Computed values

compound & symmetry & system & functional & result & measured \\
\hline
Ta$_3$VCo$_2$ & Fmm2 & - & r²SCAN+rVV10 & electronic density of states near the Fermi level (within about 0.2 eV) 0.877 states/eV per atom & - \\
CoCu & P3m1 & at p = 2 GPa & MEAM (force field) & volume per atom 11.4 Å^3/atom & - \\
Ga$_2$AlB$_2$As$_5$ & Cm & - & r²SCAN & hole eff. mass (directional harmonic avg.) 0.207 m_0 & - \\
nickel titanate (NiTiO$_3$) & Pnma & - & HSE06 & net magnetic moment μ 0.40 Bohr magnetons per atom & NiTiO3 (R-3): saturation moment per atom 0.446 μB (in a saturating field, 1.5 K, pulsed-field magnetisation) \\